{"compound": "Ba7Ru8O32", "space_group": "P1", "method": "r2SCAN+U", "remark": "the magnetic order is undecided", "maximum on-site magnetic moment [Bohr magnetons]": 0.80, "saturation magnetic polarisation Js [T]": 0.08, "Fermi-level spin polarization magnitude [%]": 95, "energetic preference for ferromagnetism over the lowest-lying alternative ordering [meV per magnetic atom]": -1}
{"compound": "Cu₃PSe₄", "space_group": "Pmn2₁", "lab value": "volume = 20.39 Å³/atom (diffraction)", "method": "DFT-HSE06", "volume per atom [Å³/atom]": 21}
{"compound": "Ca₃GeSe₂S₂", "space_group": "Cc", "method": "G₀W₀@r2SCAN (with r2SCAN's spin-orbit coupling added)", "calculated min. direct gap (G0W0, incl. SOC) [eV]": 2.02, "calculated energy difference between the lowest direct and fundamental quasiparticle gaps (G₀W₀ including spin–orbit coupling) [eV]": 0.00}
{"compound": "KAu₆Sb₂", "space_group": "P4/mmm", "system": "point defect V(K)×, K-rich", "method": "DFT-r2SCAN", "E_form [eV]": 2.0}